Computed values

Task: estimate the LAK result for Mo₂VSi₂ (space group No. 127) (+1.2% biaxial strain in the (001) plane).
Answer: mean density of states in a window of roughly ±0.2 eV centred on EF 0.667 states/eV per atom

Q: What does TM give for BaCu2Si (space group Pmmn) (on the lattice of BaNi2Si)?
A: The mean density of states in a window of roughly ±0.2 eV centred on EF is 0.411 states/eV per atom.

Task: estimate the r2SCAN result for Pt₂In₃ (space group No. 164) (-4.5% uniaxial strain along [0001]).
Answer: mean density of states in a window of roughly ±0.2 eV centred on EF 0.210 states/eV per atom and uniaxial stress (tension positive) -8.501 GPa

Task: estimate the r2SCAN+rVV10 result for PtZrSe3Te (space group Pm) (-1.5% uniaxial strain along [001]).
Answer: mean density of states in a window of roughly ±0.2 eV centred on EF 0.115 states/eV per atom, E_strain 1.456 meV per atom and uniaxial stress (tension positive) -1.264 GPa

Task: estimate the AM05 result for LuNiC2 (space group P4/nmm).
Answer: mean density of states in a window of roughly ±0.2 eV centred on EF 0.418 states/eV per atom

Q: What does PBEsol give for neptunium (Np) (space group No. 129)?
A: The mean density of states in a window of roughly ±0.2 eV centred on EF is 2.075 states/eV per atom, the avg. Fermi velocity vF is 2.218 10⁵ m/s, the G_VRH is 98.28 GPa, the Young's modulus (Voigt–Reuss–Hill average) is 254.9 GPa, the structural energy difference relative to the Pnma form is 87.26 meV per atom and the Poisson's ratio (Hill) is 0.297.
In experiments on Np (Pnma), the shear modulus is 82 GPa (polycrystal, 298 K, From ultrasonic shear speed), the Young's modulus is 200 GPa (polycrystal, 298 K, From ultrasonic longitudinal and shear speeds) and the Poisson's ratio is 0.22 (polycrystal, 298 K, From ultrasonic longitudinal and shear speeds).

Q: What does r2SCAN give for SbAl₄N₂As₃ (space group No. 119) (remark: doubtful)?
A: The mean density of states in a window of roughly ±0.2 eV centred on EF is 0.287 states/eV per atom.

Task: estimate the SCAN+rVV10 result for Y₂AuMg (space group No. 225) (on the lattice of Y2AuZn).
Answer: mean density of states in a window of roughly ±0.2 eV centred on EF 0.632 states/eV per atom and avg. Fermi velocity vF 4.345 10⁵ m/s

Q: What does vdW-DF3-opt2 give for La2Au6Zn (space group P-3m1)?
A: The mean density of states in a window of roughly ±0.2 eV centred on EF is 0.418 states/eV per atom.

Task: estimate the GAM result for Nb₄VCo₅ (space group No. 123).
Answer: mean density of states in a window of roughly ±0.2 eV centred on EF 1.280 states/eV per atom

Q: What does r2SCAN give for SnZn₃ (space group No. 221)?
A: The mean density of states in a window of roughly ±0.2 eV centred on EF is 0.335 states/eV per atom, the C11 is 110.3 GPa, the C12 is 49.04 GPa and the C44 is -0.04 GPa.

Q: What does PBEsol give for Ti2CuAl (space group P21/m) (+2.4% uniaxial strain along [100], other dimensions held)?
A: The mean density of states in a window of roughly ±0.2 eV centred on EF is 0.761 states/eV per atom, the E_strain is 3.892 meV per atom and the uniaxial stress (tension positive) is 4.233 GPa.

Task: estimate the SCAN result for WNb (space group R-3m).
Answer: mean density of states in a window of roughly ±0.2 eV centred on EF 1.075 states/eV per atom and avg. Fermi velocity vF 5.173 10⁵ m/s

Q: What does LDA give for kotulskite (PdTe) (space group P63/mmc)?
A: The mean density of states in a window of roughly ±0.2 eV centred on EF is 0.495 states/eV per atom, the avg. Fermi velocity vF is 5.968 10⁵ m/s, the G_VRH is 26.69 GPa, the Young's modulus (Voigt–Reuss–Hill average) is 74.57 GPa, the C11 is 156.1 GPa and the C12 is 115.8 GPa.

Task: estimate the TM result for Nb₂RuCo₃ (space group No. 166).
Answer: mean density of states in a window of roughly ±0.2 eV centred on EF 1.494 states/eV per atom

Q: What does LDA give for Ag2Cu3PdSn2 (space group Pm)?
A: The mean density of states in a window of roughly ±0.2 eV centred on EF is 0.321 states/eV per atom.

Task: estimate the PBEsol result for MgNi₂Al (space group No. 123).
Answer: mean density of states in a window of roughly ±0.2 eV centred on EF 0.515 states/eV per atom and avg. Fermi velocity vF 4.845 10⁵ m/s

Task: estimate the BEEF-vdW result for PtNi₂ (space group No. 164) (on the lattice of CoNi2).
Answer: mean density of states in a window of roughly ±0.2 eV centred on EF 1.387 states/eV per atom, avg. Fermi velocity vF 3.174 10⁵ m/s, spin polarization near the Fermi level -74.99 % and maximum spin magnetic moment on a single atom 0.675 Bohr magnetons

Q: What does PBEsol give for titanium (Ti) (space group No. 191) (+0.5% uniaxial strain along [0001]) (remark: doubtful: the average over energy may be far from the value at the Fermi level itself, and can even change the other way)?
A: The mean density of states in a window of roughly ±0.2 eV centred on EF is 0.999 states/eV per atom.

Task: estimate the r2SCAN+SOC result for HfTi₂Ga₄ (space group No. 71).
Answer: mean density of states in a window of roughly ±0.2 eV centred on EF 0.445 states/eV per atom

Task: estimate the PBEsol result for CaTlSn₄ (space group No. 71).
Answer: mean density of states in a window of roughly ±0.2 eV centred on EF 0.494 states/eV per atom

Task: estimate the PBEsol result for lanthanum cobaltate (LaCoO₃) (space group No. 167) (+1% biaxial strain in the (0001) plane).
Answer: mean density of states in a window of roughly ±0.2 eV centred on EF 0.502 states/eV per atom, E_strain 2.027 meV per atom and average in-plane stress (σxx + σyy)/2 (tensile > 0) 3.322 GPa

Q: What does r2SCAN give for CaLaRh4Ge4 (space group P4/mmm)?
A: The mean density of states in a window of roughly ±0.2 eV centred on EF is 0.418 states/eV per atom.

Task: estimate the HSE06 result for Hf₂TiSi₂ (space group No. 12).
Answer: mean density of states in a window of roughly ±0.2 eV centred on EF 0.424 states/eV per atom

Q: What does MN15-L give for Ti₂Co₃Ni₂Al₃ (space group No. 99) (remark: doubtful)?
A: The mean density of states in a window of roughly ±0.2 eV centred on EF is 0.456 states/eV per atom, the spin polarization near the Fermi level is 18.37 % and the maximum spin magnetic moment on a single atom is 1.735 Bohr magnetons.

Task: estimate the LDA result for Mo₆RhPd (space group No. 200).
Answer: mean density of states in a window of roughly ±0.2 eV centred on EF 1.190 states/eV per atom

Task: estimate the PBEsol result for MgLaIrGe2 (space group I-4m2) (+2.4% uniaxial strain along [001]).
Answer: mean density of states in a window of roughly ±0.2 eV centred on EF 0.469 states/eV per atom, E_strain 4.561 meV per atom and uniaxial stress (tension positive) 3.231 GPa

Task: estimate the r2SCAN-L result for MoTaS₄ (space group No. 187) (-0.5% uniaxial strain along [0001]).
Answer: mean density of states in a window of roughly ±0.2 eV centred on EF 0.413 states/eV per atom

Task: estimate the PBEsol result for Nb₂WCo₄Ni (space group No. 47).
Answer: mean density of states in a window of roughly ±0.2 eV centred on EF 0.925 states/eV per atom

Q: What does PBEsol give for Co₄NiPt₃ (space group No. 8)?
A: The mean density of states in a window of roughly ±0.2 eV centred on EF is 0.961 states/eV per atom, the spin polarization near the Fermi level is -67.92 % and the maximum spin magnetic moment on a single atom is 1.849 Bohr magnetons.

Q: What does vdW-DF-cx give for MnRu₂PtNi₄ (space group No. 123) (on the lattice of MnCo2PtNi4)?
A: The mean density of states in a window of roughly ±0.2 eV centred on EF is 1.377 states/eV per atom, the spin polarization near the Fermi level is 13.93 % and the maximum spin magnetic moment on a single atom is 2.043 Bohr magnetons.

Q: What does LDA give for Zr₄PSe₅ (space group No. 12) (+2.4% biaxial strain in the (001) plane)?
A: The mean density of states in a window of roughly ±0.2 eV centred on EF is 0.390 states/eV per atom.